Simulation summary

## Al$_3$PAsSb in P3m1, No. 156
PET-OMat-S (machine-learned potential) results
lowest zone-center optical phonon frequency (negative if imaginary): 55.24 1/cm

## BrF$_3$ in Cmc2$_1$, No. 36
DFT-LDA results
remark: doubtful: it relaxed to a cell whose proportions differ from the given one's by over 8%
computed minimum direct band gap: 2.058 eV

## PtCo3Ti2Si2 in Pm
DFT (r2SCAN) results
E$_{form}$: -0.4 eV atom⁻¹

## TiN in Fm-3m, No. 225, fixed InN cell
revPBE results
density of states N(E) averaged over approximately E$_F$ ± 0.2 eV: 0.703 states/eV per atom
average Fermi velocity: 4.719 10⁵ m/s

## TiScN$_2$ in P4/mmm, No. 123
PET-OMat-S (machine-learned potential) results
lowest zone-center optical phonon frequency (negative if imaginary): 271.1 1/cm

## BiHgCdF in P-6m2, No. 187
PBE+D3 results
average volume per atom: 30 A^3/atom

## HgMgH$_3$F in Amm2, No. 38
hybrid DFT (HSE06) results
computed bandgap energy: 1.3 eV

## ZrSiO$_4$ in I-4m2, No. 119
PET-MAD-S 1.6+D3(BJ) (machine-learned potential) results
average volume per atom: 11 A^3/atom
measured: ZrSiO4 (I41/amd): volume 10.93 Å³/atom (diffraction)